Computed values

formula	symmetry	experimental value	functional	cell volume per atom [Å³/atom]
melilite-type MnO₇Si₂Sr₂	-	volume 14.21 Å³/atom (293 K, diffraction)	r2SCAN	14.2
AlZn₃Zr₂	R-3m	-	r2SCAN	16.8
Hf₂Pd₃Zn	P4mm	-	r2SCAN	16.8
MgO₄₈Pb₁₅Zr₁₆	Imm2	-	HSE06	14.5
Cd₁₂Mg₃SrTe₁₆	I-43m	-	HSEsol	34.6
AuIrNb₆	Pm-3	-	r2SCAN	17.4
Ag8In8Te15S	C2	-	HSEsol	32.2
Al₂GaSb₃	Cc	-	r2SCAN+rVV10	28.9
Ba₂O₆PrTa	R-3	-	r2SCAN	16.1
MoN₂Sc	Pnma	-	r2SCAN	10.7
CdCsTe₃Tm	Cmcm	volume 36.54 Å³/atom (293 K, diffraction)	r2SCAN+rVV10	36.3
Ga₁₆La₇O₃₆Zr	P1	-	r2SCAN	12.9
CH₅PO₃N₂	P-1	volume 9.35 Å³/atom (296 K, diffraction)	HSE06+D3	9.2
AlGa₂Te₃	C2/m	-	r2SCAN+rVV10	30.9
As₃Ge₃K	Pnma	-	r2SCAN+rVV10	25.3
MS2-lithium monoboride	-	-	r2SCAN	11.4
Al₁₅Ba₂Ca₂	R-3m	-	PBEsol	20.6
MoNb₃	Pm-3n	-	r2SCAN	17.7
Cd₃MgTe₄	P-43m	-	r2SCAN+rVV10	34.3
N₂O₂S₃	C2/c	-	r2SCAN+rVV10	16.6
niobium(II) sulfide	P-6m2	volume 15.55 Å³/atom (diffraction)	r2SCAN+rVV10	15.5
As₄O₉Sm₂	P-1	-	r2SCAN	15.5
Cu₅Nb₂₄S₄₀	Cm	-	r2SCAN	18.3
I₃LiMn	R-3	-	r2SCAN+U+rVV10	31.1
Bi₂GeSe₄	R3m	-	r2SCAN+D4	27.6
Ba₄O₃	R-3m	-	optB88-vdW	25.9
Ag7TaS6	Pc	volume 20.77 Å³/atom (diffraction)	r2SCAN	21.4
AgMg2AlSe4	I-42m	-	HSE06	25.6
Ba₂BiFeS₅	Pnma	volume 26.52 Å³/atom (293 K, diffraction)	r2SCANh	27.2
MoV₃W₂	P-3m1	-	r2SCAN	14.4
F₆Rb₂W	I4/mmm	-	r2SCAN+U	18.3
Cu5S4	P3m1	-	r2SCAN+rVV10	16.2